Simulation summary

Within PBE0, HfO<sub>6</sub>SnSr<sub>2</sub> (P4/mbm, no. 127) is found to have a computed band gap E<sub>g</sub> of 5.43 eV. B2 ClCs ((001) in-plane biaxial strain of +1.5%, no out-of-plane cell relaxation) was studied in GW (G0W0 from LDA), where its computed band gap E<sub>g</sub> equals 7.68 eV. In the lab, unstrained ClCs (Pm-3m) shows a band gap of 8.3 eV. BiLiS<sub>3</sub> (R-3c, no. 167) was studied in HSE06 hybrid DFT, where its computed band gap E<sub>g</sub> equals 0.00 eV. Within HSE03, KScSn2O6 (Amm2) (on the lattice of KScTi2O6) is found to have a computed band gap E<sub>g</sub> of 4.27 eV. Within HSE06 hybrid DFT, alumotantite (AlO<sub>4</sub>Ta) is found to have a computed band gap E<sub>g</sub> of 5.01 eV. Within DFT-LDA, CoFe (Pm-3m, no. 221) (uniaxial [111] strain of +2%) is found to have a computed band gap E<sub>g</sub> of 0.00 eV. As measured, unstrained CoFe (phase not stated) has a band gap of 0 eV (metallic, no gap). Within HSE03, cubic SbK3 (Fm-3m) is found to have a computed band gap E<sub>g</sub> of 1.16 eV. When SbK3 (Fm-3m) is measured, the band gap is 1.4 eV (cubic, p-type). Al<sub>2</sub>AsInP<sub>2</sub> (Cm, no. 8) was studied in HSE06@PBE, where its computed band gap E<sub>g</sub> equals 2.23 eV. Within DFT-LDA, MoSe<sub>2</sub>TaTe<sub>2</sub> (P3m1, no. 156) ((0001)-plane biaxial strain: -1.2%) is found to have a computed band gap E<sub>g</sub> of 0.00 eV. Within DFT (PBEsol), As<sub>2</sub>Ga<sub>3</sub>P (Cm, no. 8) (uniaxial [010] strain of -1%) is found to have a computed band gap E<sub>g</sub> of 0.49 eV. Within WC, ordered Co<sub>2</sub>Si<sub>0.75</sub>Ge<sub>0.25</sub> (Pm, no. 6) is found to have a computed band gap E<sub>g</sub> of 0.00 eV. tetragonal perovskite BaO<sub>3</sub>Ti ((110) in-plane biaxial strain of +1.6%, no out-of-plane cell relaxation) was studied in TASK, where its computed band gap E<sub>g</sub> equals 2.54 eV. When BaO3Ti (P4mm) is measured, the band gap is 3.2 eV (undoped). Se<sub>4</sub>TaV (P-6m2, no. 187) ((0001) in-plane biaxial strain of +1.6%, no out-of-plane cell relaxation) was studied in PBE+rVV10L, where its computed band gap E<sub>g</sub> equals 0.00 eV. Ge<sub>4</sub>S<sub>2</sub>SeTe (Pm, no. 6) ((001)-plane biaxial strain: +2%) was studied in GW (G0W0 from PBE), where its computed band gap E<sub>g</sub> equals 1.09 eV. Within PBE+D3(BJ), ordered WS<sub>0.25</sub>Se<sub>1.75</sub> (P3m1, no. 156) ((0001)-plane biaxial strain: +1%) is found to have a computed band gap E<sub>g</sub> of 0.70 eV. Within HSE06 hybrid DFT, CdZnO2 (P3m1) is found to have a computed band gap E<sub>g</sub> of 1.45 eV.